DFT results

Within r2SCAN meta-GGA, CsAlAs2O7 in #2 is found to have a cell volume per atom of 14.7 A^3/atom.
ErNiSn in #62 was studied in r2SCAN meta-GGA, where its cell volume per atom equals 19.7 A^3/atom. Measurements on it find a volume of 19.88 Å³/atom (diffraction).
Rb4Pd3Br10 in #139 was studied in r2SCAN+rVV10, where its cell volume per atom equals 29.7 A^3/atom.
SrYMg6 in #38 was studied in r2SCAN meta-GGA, where its cell volume per atom equals 27.2 A^3/atom.
LaNiPdSn2 in #129 was studied in r2SCAN meta-GGA, where its cell volume per atom equals 21.3 A^3/atom.
Within r2SCAN meta-GGA, RaBPO5 in #154 is found to have a cell volume per atom of 13.5 A^3/atom.
Within r2SCAN+rVV10, Fr2BiCuCl6 in #225 is found to have a cell volume per atom of 28.7 A^3/atom.
Within r2SCAN meta-GGA, Ir5BeGa4 in P4/mmm is found to have a cell volume per atom of 13.2 A^3/atom.
PdAuSnSb in #156 was studied in r2SCAN meta-GGA, where its cell volume per atom equals 21.8 A^3/atom.
Within r2SCAN meta-GGA, La12Co6Te in #204 is found to have a cell volume per atom of 28.4 A^3/atom.
Within r2SCAN meta-GGA, Ca2B8O13(OH)2 in #2 is found to have a cell volume per atom of 9.8 A^3/atom. In the lab, Ca2B8O13(OH)2 (P-1) shows a volume of 9.79 Å³/atom (diffraction).
Cs3KZn2Br8 in #164 was studied in r2SCAN+rVV10, where its cell volume per atom equals 37.6 A^3/atom.
HgCd(SCN)4 in #82 was studied in r2SCAN meta-GGA, where its cell volume per atom equals 20.5 A^3/atom.
FrPaF6 in #148 was studied in r2SCAN meta-GGA, where its cell volume per atom equals 20.3 A^3/atom.
Y7Ru6Sn23 in #164 was studied in r2SCAN meta-GGA, where its cell volume per atom equals 23.2 A^3/atom.
LiSrTa2O6F in Imma was studied in r2SCAN meta-GGA, where its cell volume per atom equals 13.0 A^3/atom.
AcV3(BO3)4 in #146 was studied in r2SCAN+U, where its cell volume per atom equals 10.5 A^3/atom.
VWO4 in #2 was studied in r2SCAN+U, where its cell volume per atom equals 10.9 A^3/atom.
Within r2SCAN meta-GGA, NaC3O3 in #70 is found to have a cell volume per atom of 11.4 A^3/atom. Measurements on it find a volume of 11.64 Å³/atom (298 K, diffraction).
TiMn2Ir3 in #65 was studied in r2SCAN meta-GGA, where its cell volume per atom equals 14.4 A^3/atom.
La2AuSi2 in #12 was studied in r2SCAN meta-GGA, where its cell volume per atom equals 24.4 A^3/atom.
Within r2SCAN+U+rVV10, MnNbCl6 in #15 is found to have a cell volume per atom of 24.8 A^3/atom.
LaPdIn2 in Cmcm was studied in r2SCAN meta-GGA, where its cell volume per atom equals 23.9 A^3/atom. In the lab, it shows a volume of 23.24 Å³/atom (diffraction).
MgIrSi2 in #63 was studied in r2SCAN meta-GGA, where its cell volume per atom equals 15.3 A^3/atom.
Rb2Tl2Cl5 in #46 was studied in r2SCAN+rVV10, where its cell volume per atom equals 35.4 A^3/atom.
Within r2SCAN+rVV10, C6H3Ag2ClO4S in #14 is found to have a cell volume per atom of 12.0 A^3/atom. In experiments on it, the volume is 12.55 Å³/atom (295 K, diffraction).
Within r2SCAN+rVV10, Cs3TaTe2S2 in Fmm2 is found to have a cell volume per atom of 42.3 A^3/atom.
Within r2SCAN+rVV10, Ba2MgSnS5 in #36 is found to have a cell volume per atom of 25.9 A^3/atom.
Within r2SCAN meta-GGA, NbW3Mo2 in #74 is found to have a cell volume per atom of 16.1 A^3/atom.
Within r2SCAN+rVV10, PdO2 in #64 is found to have a cell volume per atom of 11.5 A^3/atom.
Within r2SCAN meta-GGA, Mo3MnAl2C2 in #156 is found to have a cell volume per atom of 12.8 A^3/atom.
Within r2SCAN meta-GGA, Sc6Zn2ON in #225 is found to have a cell volume per atom of 16.6 A^3/atom.